Formula & Space group & Case & Functional & Remark & Result & measured \\
\hline
ScTaIn2 & Cmmm & - & GGA-PBEsol & - & calculated density 9.487 g/cm³; mean NN distance 3.012 Å; length of lattice vector a 4.250 Å; b-axis lattice constant 4.268 Å; length of lattice vector c 8.791 Å; ⟨d$_{NN}$⟩ (In site, 9-fold coordination) 3.025 Å & - \\
MnFeCo & I4mm & uniaxially strained by -2% along [110] & GGA-PBEsol & doubtful & volume per atom 10.1 Å³ per atom & - \\
WAs2O7 & P21/c & - & LDA & - & shortest center-to-vertex distance in the As coordination polyhedron 1.692 Å; maximum distance from As to its first-shell neighbors 2.322 Å & - \\
ordered CoGe$_{0.5}$Si$_{0.5}$ & P2$_{1}$ & strained +1.8% in shear between [010] and [100] & GGA-PBE & - & mean NN distance 2.337 Å; shortest center-to-vertex distance in the Co coordination polyhedron 2.307 Å; maximum distance from Co to its first-shell neighbors 2.847 Å & - \\
purple plague (AuAl$_{2}$) & Fm$\bar{3}$m & uniaxially strained by -1.6% along [001] & GGA-PBE & - & volume per atom 18.5 Å³ per atom & unstrained AuAl2 (Fm-3m): volume 18.00 Å³/atom (diffraction) \\
Pb2SiGe3 & P3m1 & +1% biaxial strain in the (0001) plane & PET-OMat-S (machine-learned potential) & - & volume per atom 29.8 Å³ per atom & - \\
ordered Hf$_{0.5}$Ti$_{0.5}$Si$_{0.5}$Ge$_{0.5}$ & Pmm2 & under 8 GPa & GGA-PBEsol & - & calculated band gap 0.00 eV & - \\
NaCaAsO4 & Pnma & +4.5% biaxial strain in the (001) plane & GGA-PBE & - & lowest ω$_{opt}$(Γ) (< 0 if imaginary) 71.51 cm-1 & - \\
Ni & Fm-3m & - & GGA-PBEsol & doubtful & C$_{12}$ 182.1 GPa; Poisson's ratio (Voigt–Reuss–Hill average) 0.290; polycrystalline longitudinal elastic wave velocity v$_{l}$ 6.331 km/s & C12 154.9 GPa (fcc, 298 K), Poisson's ratio 0.31 (fcc, 298 K), longitudinal speed of sound 5810 m/s (fcc, 293 K) \\
ordered Cs$_{0.5}$Rb$_{0.5}$Cl$_{0.75}$Br$_{0.25}$ & P4mm & biaxially strained by +1.6% in the (100) plane, cell otherwise fixed & r²SCAN & - & ⟨ε$_{∞}$⟩ 2.553 & - \\
CuBiSCl2 & Cmcm & -3% uniaxial strain along [010] & MACE-MPA-0 (machine-learned potential) & - & energy relative to the unstrained structure 1.213 meV atom⁻¹; uniaxial normal stress (compression negative) -0.594 GPa & - \\
Mg$_{3}$CuO$_{4}$ & Pm$\bar{3}$m & constrained to the Mg$_{3}$CdO$_{4}$ lattice & GGA-PBEsol & - & mean NN distance 2.199 Å; ⟨d$_{NN}$⟩ (Cu site, 6-fold coordination) 2.199 Å & - \\
NbMnCoAl & F$\bar{4}$3m & biaxially strained by -1.5% in the (001) plane, cell otherwise fixed & r²SCAN & - & lowest ω$_{opt}$(Γ) (< 0 if imaginary) 244.5 cm-1 & - \\
LaFeSi & P4/nmm & - & GGA-PBE & - & electronic density of states near the Fermi level (within about 0.2 eV) 0.922 states/eV per atom & - \\
ordered Mg$_{0.5}$Zn$_{0.5}$Al$_{2}$O$_{4}$ & F$\bar{4}$3m & - & PBE0@PBE & - & calculated band gap 6.89 eV & - \\
Nb$_{3}$Mo$_{3}$Al$_{2}$ & Pmm2 & uniaxially strained by +0.8% along [100] & r²SCAN & - & length of lattice vector a 5.099 Å; b-axis lattice constant 5.059 Å; length of lattice vector c 5.045 Å; calculated density 7.917 g/cm³; mean NN distance 2.589 Å; shortest center-to-vertex distance in the Al coordination polyhedron 2.807 Å & - \\
ordered Sb$_{2}$Se$_{0.75}$Te$_{0.25}$ & P3m1 & - & r²SCAN & - & length of lattice vector a 4.161 Å; length of lattice vector c 23.85 Å; calculated density 6.215 g/cm³; mean NN distance 2.903 Å; shortest center-to-vertex distance in the Te coordination polyhedron 3.027 Å; maximum distance from Te to its first-shell neighbors 3.644 Å & - \\
TiMoN$_{2}$ & P$\bar{3}$m1 & - & LDA & doubtful & average band velocity magnitude at E$_{F}$ 3.474 10⁵ m/s & - \\
InGa2AlSb4 & R3m & -1.5% biaxial strain in the (0001) plane & GGA-PBEsol & - & volume per atom 29.6 Å³ per atom & - \\
LuTaO$_{4}$ (lutetium tantalate) & P$\bar{4}$m2 & under 6 GPa & HSE06@PBE & - & calculated band gap 4.50 eV & - \\
ScMn$_{4}$O$_{8}$ & P6$_{3}$mc & - & PBE+U & - & maximum local spin moment 4.510 μB & - \\
Ag$_{5}$NiSn$_{2}$ & Pmmn & biaxial ε$_{∥}$ = +1.6%, (100) plane & GGA-PBEsol & - & length of lattice vector a 4.571 Å; b-axis lattice constant 5.838 Å; length of lattice vector c 10.44 Å; calculated density 9.964 g/cm³; mean NN distance 2.802 Å; shortest center-to-vertex distance in the Ag coordination polyhedron 2.783 Å & - \\
AlB2-type tantalum diboride & - & - & LDA & - & volume per atom 8.8 Å³ per atom & volume 8.93 Å³/atom (diffraction) \\
WCo$_{4}$Ni$_{3}$ & P$\bar{4}$m2 & - & PET-OMat-S (machine-learned potential) & - & volume per atom 11.4 Å³ per atom & - \\